Simulation summary

NbNi3 [Pmmn, orthorhombic] / PET-MAD-S 1.6 (machine-learned potential) / cell volume per atom 12.1 A^3/atom; vs measured: volume 12.44 Å³/atom (diffraction)
GeSi7 [R3m, rhombohedral] / GGA-PBEsol / cell volume per atom 20.4 A^3/atom
LaRh2InPb [I4mm, tetragonal] / GGA-PBE / cell volume per atom 23.7 A^3/atom
ZrTaTi2Si4 [Pmm2, orthorhombic], at 6 GPa / PET-OMat-S (machine-learned potential) / cell volume per atom 15.4 A^3/atom
SiGe [R3m], +2.4% biaxial strain in the (0001) plane / GFN1-xTB (tight binding) / cell volume per atom 23.9 A^3/atom
Hf6Co15Ni8 [Fm-3m] / GGA-PBE / cell volume per atom 12.8 A^3/atom
TiSi [Cmmm, orthorhombic] / optB88-vdW / cell volume per atom 14.7 A^3/atom
TaNbN2 [Ama2, orthorhombic], -1.6% biaxial strain in the (100) plane / GGA-PBE / cell volume per atom 10.7 A^3/atom